1. W2Ba3O9 (R-3c): DFT-r2SCAN calculated minimum direct energy gap 3.97 eV
2. 2H-AlCuO2 (P63/mmc): DFT-HSE06 calculated minimum direct energy gap 3.94 eV, volumetric mass density 5.11 g/cm^3, decomposition energy (negative if stable) -35 meV per atom; vs measured: AlCuO2 (rhombohedral, R-3m): density = 5.104 g/cm³ (X-ray)
3. MgP4O6Cl10 (P-1): DFT-HSE06 calculated minimum direct energy gap 5.49 eV
4. InHg2AgSe4 (I-42m): DFT-HSE06 calculated minimum direct energy gap 0.36 eV, calculated Eg (with SOC) 0.27 eV
5. Li2Cs2P2Se6 (P21/c): DFT-HSE06 calculated minimum direct energy gap 3.01 eV, calculated Eg (with SOC) 2.80 eV
6. luzonite-type GaIn3As4 (P-43m): DFT-HSE06 calculated minimum direct energy gap 0.58 eV; vs measured: In0.75Ga0.25As (alloy, F-43m): band gap = 0.57 eV (12 K, band-to-band photoluminescence peak)
7. BaPbF6 (R-3m): DFT-HSE06 calculated minimum direct energy gap 5.32 eV
8. PbBaO2 (C2/c): DFT-HSE06 calculated minimum direct energy gap 2.50 eV
9. AlCuTeS (Cc): DFT-HSE06 calculated minimum direct energy gap 2.51 eV
10. vanadomalayaite (VCaSiO5): DFT-HSE06 calculated minimum direct energy gap 2.45 eV, volumetric mass density 3.69 g/cm^3, decomposition energy (negative if stable) 12 meV per atom
11. ZrNbO4F (Cc): DFT-HSE06 calculated minimum direct energy gap 4.77 eV, calculated Eg (with SOC) 4.58 eV
12. Co4SrO8 (R-3m): DFT-HSE06 calculated minimum direct energy gap 2.41 eV, volumetric mass density 4.72 g/cm^3, decomposition energy (negative if stable) 58 meV per atom
13. β-PbO (Pbcm): DFT-HSE06 calculated minimum direct energy gap 3.26 eV; vs measured: PbO (P4/nmm): smallest direct gap = 2.84 eV (300 K, optical absorption)
14. SnZnCu2Te2Se2 (C2): DFT-HSE06 calculated minimum direct energy gap 0.67 eV, volumetric mass density 5.76 g/cm^3, decomposition energy (negative if stable) 21 meV per atom
15. CaFe2O4-type La2BaO4: DFT-HSE06 calculated minimum direct energy gap 4.59 eV
16. Cu2ZnSiSe3S (Cm): HSE06+D3 calculated minimum direct energy gap 1.96 eV, calculated Eg (with SOC) 1.93 eV, volumetric mass density 5.15 g/cm^3, decomposition energy (negative if stable) 10 meV per atom